DFT results

When Cs$_2$HI (space group P4/mbm) is calculated with r²SCAN, the hole mass (harmonic mean over directions) is 3.206 m_e.
When Sn$_6$CuLa$_2$ (space group Amm2) ((001) plane strained biaxially by +2%) is calculated with PET-OMAD-S (machine-learned potential), the energy relative to the unstrained cell is 6.616 meV/atom and the mean in-plane stress, positive in tension is 1.912 GPa.
We ran r²SCAN-L on AlMo$_6$Si (space group P4/mmm) and found that its density of states within about 0.2 eV of the Fermi level is 0.822 states/eV per atom.
When CdGeN$_2$ (cadmium germanium nitride) (space group I$\bar{4}$2d) is calculated with SCAN0, the calculated smallest direct gap is 3.056 eV.
We ran PBEsol on Mn$_4$SnSe$_2$Te$_3$ (space group I$\bar{4}$m2) and found that its magnetic moment is 1.91 μB/atom.
We ran TASK on LuCa$_3$NP$_2$ (space group Immm) and found that its electron effective mass is 0.30 m_e.
Measurements on SO2 (Aea2) find a volume of 18.45 Å³/atom (143 K, diffraction). When SO2 (space group P1) is calculated with r²SCAN+D3(BJ), the volume is 17.3 Å³/atom.
When MoTiSiC3 (space group P3m1) is calculated with PET-OMat-S (machine-learned potential) (remark: doubtful: the cell is unstable against strain in DFT), the shear modulus (Hill average) is 57.42 GPa, the Young's modulus (Hill average) is 156.2 GPa, the elastic constant C11 is 287.7 GPa, the elastic constant C12 is 123.9 GPa, the elastic constant C13 is 123.4 GPa and the elastic constant C33 is 363.8 GPa.
When SiAs$_2$O$_7$ (space group P6$_3$/m) is calculated with SevenNet-0+D3(BJ) (machine-learned potential), the formation energy is -1.59 eV/atom.
When Cd$_6$Cs$_3$Rb$_3$AsP$_5$ (space group P31m) is calculated with revPBE0, the calculated band gap is 1.54 eV.
When GeSi5 (space group C222) (+3% biaxial strain in the (001) plane) is calculated with GFN1-xTB (tight binding), the energy relative to the unstrained cell is 14.94 meV/atom and the mean in-plane stress, positive in tension is 3.415 GPa.
When Al$_3$In$_4$NAs$_6$ (space group R3m) ((0001) plane strained biaxially by +4.5%) is calculated with PBEsol, the volume is 25.5 Å³/atom.
When AlB$_4$N$_5$ (space group Imm2) is calculated with r²SCAN (remark: doubtful), the electron effective mass is 0.40 m_e.
When NiCuIr$_4$W$_2$ (space group P4/nmm) ((001) plane strained biaxially by -1.5%) is calculated with PBEsol, the density of states within about 0.4 eV of the Fermi level is 0.681 states/eV per atom, the energy relative to the unstrained cell is 8.071 meV/atom and the mean in-plane stress, positive in tension is -6.476 GPa.
We ran r²SCAN on Hf2RuAl3 (space group P63/mmc) (+1.2% uniaxial strain along [11-20]) and found that its volume is 16.8 Å³/atom.
We ran MACE-MPA-0 (machine-learned potential) on SnMgKRbTe$_4$ (space group P422) and found that its bulk modulus is 14 GPa.
We ran rev-vdW-DF2 on Re$_2$NbS$_4$Se$_2$ (space group P3m1) and found that its formation energy is -0.53 eV/atom.
Experiment gives Ni2V (Immm) a volume of 11.57 Å³/atom (diffraction). When Pt2Mo-type Ni$_2$V is calculated with r²SCAN, the volume is 11.1 Å³/atom.
We ran SG4 on ZnAg$_2$SiS$_2$Te$_2$ (space group Cm) (remark: doubtful: it includes the strain energy of another functional's geometry) and found that its energy relative to the Fmm2 order is -18.70 meV/atom.
When Sc4Ir3 (space group R-3m) (-1% uniaxial strain along [11-20]) is calculated with PET-OMat-S (machine-learned potential), the energy relative to the unstrained cell is 0.621 meV/atom and the uniaxial stress, positive in tension is -1.075 GPa.
We ran HISS on C$_8$H$_5$NiS$_5$ (space group P2$_1$) (pressure: 1.5 GPa) and found that its largest spin moment on one atom is 0.616 μB.
When CaZrO$_3$ (calcium zirconate) (space group Cmcm) is calculated with mBJ, the hole mass (harmonic mean over directions) is 1.039 m_e.
We ran RPA@r²SCAN on IrZnF$_6$ (space group R$\bar{3}$) and found that its formation energy is -1.81 eV/atom.
When CoScBC (space group Pmc2$_1$) is calculated with r²SCAN+rVV10, the density of states within about 0.4 eV of the Fermi level is 0.565 states/eV per atom.
When CrMgRbF$_6$ (space group P312) is calculated with r²SCAN, the calculated band gap is 3.54 eV.
We ran r²SCAN on Ni$_4$SnS$_4$ (space group I$\bar{4}$2m) and found that its density of states within about 0.2 eV of the Fermi level is 0.715 states/eV per atom.
When FeLu$_3$O$_6$ (space group Cmc2$_1$) is calculated with TASK (remark: doubtful), the hole mass (harmonic mean over directions) is 1.675 m_e.
We ran HSE06 on Cu3Tl2SeS (space group R3m) and found that its calculated band gap is 0.00 eV.
When Li$_2$GeSe$_3$ (space group Imm2) is calculated with PBEsol, the hole mass (harmonic mean over directions) is 0.899 m_e.
When Gd2S3-type Y2O3 (space group Pnma) is calculated with PBEsol, the electron effective mass is 0.64 m_e.
When HfCa$_2$S$_4$ (space group Pbam) is calculated with r²SCAN, the transverse speed of sound in a polycrystal is 2.892 km/s and the elastic Debye temperature is 339.0 K.
We ran PBEsol on PtPdCo$_6$Cr$_8$ (space group P2/m) (using the Ti$_8$Co$_6$PdPt cell parameters) and found that its longitudinal speed of sound in a polycrystal is 5.195 km/s, its transverse speed of sound in a polycrystal is 3.020 km/s and its elastic Debye temperature is 420.1 K.